BiIn₂La [P4/mmm, #123] by r2SCAN meta-GGA => shear modulus 22 GPa, Young's modulus 59 GPa
ordered Ga₀.₈₇₅Al₀.₁₂₅P [F4̄3m, #216] by r2SCAN meta-GGA => E_form -0.55 eV/atom
La2BiTe [R-3m] by r2SCAN meta-GGA => magnetization M 0.00 Bohr magnetons per atom
ordered ZnTe₀.₈Se₀.₂ [P3m1, #156], Cu_{Zn} defect by the study of a defect (r²SCAN+rVV10, against HSE06's band edges, with one trapped carrier's self-interaction removed) => ΔE_f of the defect at midgap under optimal growth conditions for its formation 0.01 eV
Bi₄Rb₂Se₇ [P2₁/m, #11] by r²SCAN+rVV10 => equilibrium crystal shape (ECS) elongation 1.14, flatness of the Wulff polyhedron 1.021, Wulff area fraction of the main facet family 18 %, weighted surface energy of the Wulff shape 0.38 J/m2, formation energy ΔE_f for a 5 nm crystallite -0.642 eV/atom, Wulff shape sphericity Ψ 0.93
pentaniobium trisilicide [I4/mcm, #140] by r²SCAN+rVV10 => atomic volume 16.0 Å^3/atom [lab value: volume 16.03 Å³/atom (diffraction)]
CeHf2N4 [Cmcm] by r2SCAN meta-GGA => shear modulus 122 GPa, Young's modulus 309 GPa
Bi₂₅FeO₃₉ [P1, #1] by r²SCAN+U => atomic volume 16.5 Å^3/atom
AsCdInS [R3m, #160] by r²SCANh => calculated direct gap E_g^dir 1.00 eV, calculated fundamental gap including spin–orbit effects 0.88 eV, mass density 5.17 g/cm^3, energy relative to competing phases 20 meV/atom
AgAuCd₂ [Fm3̄m, #225] by r2SCAN meta-GGA => E_form -0.16 eV/atom
ordered BeGe₀.₅Si₀.₅P₂ [I4̄, #82] by r²SCANh => calculated direct gap E_g^dir 2.00 eV, calculated fundamental gap including spin–orbit effects 1.57 eV, mass density 2.96 g/cm^3, energy relative to competing phases 0 meV/atom
YCuTe2 [P3m1], (01-12) surface, against: Si by r²SCAN+rVV10 (remark: a learned potential puts a cut that couldn't be used 0.10 J/m² lower) => ionisation potential from a semi-local functional 4.71 eV, electron affinity at the semilocal level 3.94 eV
La2Ir2Cu [Immm], (112) surface, slab: large by RPBE => DFT-RPBE OH adsorption energy -1.56 eV, DFT-RPBE OOH adsorption energy 1.67 eV, difference in adsorption energies ΔΔE_ads(OH − OOH) at the RPBE level -3.231 eV
CuInOS [C2/m, #12] by r2SCAN meta-GGA => magnetization M 0.00 Bohr magnetons per atom
Hg2Cd2ZnSe5 [I-4m2], interstitial Ga by the study of a defect (r²SCAN+rVV10, against HSE06's band edges) => ΔE_f of the defect at midgap under optimal growth conditions for its formation 1.05 eV, ΔE_f of the interstitial (E_F at mid-gap, μ of the pure element) -0.03 eV
GeTeZr₂ [R3m, #160] by r2SCAN meta-GGA => E_form -0.97 eV/atom